compound	symmetry	system	theory	result	observed
Co9NaSi4 (110) surface	I4/mcm, No. 140	-	DFT-r2SCAN	vacuum work function 4.0 eV	-
Tb4CoCd	F-43m	(110) surface, no spin	DFT-r2SCAN	surface energy 1.2 J/m²	-
ZnSnSb2 (zinc tin antimonide)	P3m1, No. 156	-	r2SCAN+rVV10	G-modulus 23 GPa; elastic modulus 59 GPa	-
pyrochlore cadmium pyrotantalate	-	-	DFT-r2SCAN	V/N 13 Å3/atom	volume = 12.71 Å³/atom (diffraction)
Ba3RuP3	Pnma	-	DFT-r2SCAN	calculated density 5.02 g/cc; energy relative to the most stable decomposition products 214 meV/atom; cohesive energy 4.21 eV atom⁻¹; N(EF) 0.31 per eV per atom	-
Au4MnSc	P4/mmm, No. 123	-	DFT-r2SCAN	calculated density 13.94 g/cc; energy relative to the most stable decomposition products 18 meV/atom; cohesive energy 4.06 eV atom⁻¹; N(EF) 0.35 per eV per atom	-
B2Fe2Mn	P4/mbm, No. 127	-	DFT-r2SCAN	net spin moment 1.4 μB per atom	-
InO5RuSr	Pbam, No. 55	-	DFT-r2SCAN	ΔHf -1.9 eV atom⁻¹	-